{"compound": "Nb3Rh3Pd2", "space_group": "Pmmm", "method": "r2SCAN meta-GGA", "formation energy [eV per atom]": -0.41}
{"compound": "MgCrO(PO4)", "space_group": "C2/c", "method": "r2SCAN+U", "formation energy [eV per atom]": -2.61}
{"compound": "ordered Zr0.5Ti0.5O2", "space_group": "P21212", "method": "r2SCAN meta-GGA", "formation energy [eV per atom]": -3.48, "experiment": "ZrTiO4 (alloy, Pbcn): formation enthalpy -2024 kJ/mol (298 K, oxide-melt solution calorimetry)"}
{"compound": "Y5Ir4Sn", "space_group": "P4/mmm", "method": "r2SCAN meta-GGA", "formation energy [eV per atom]": -0.85}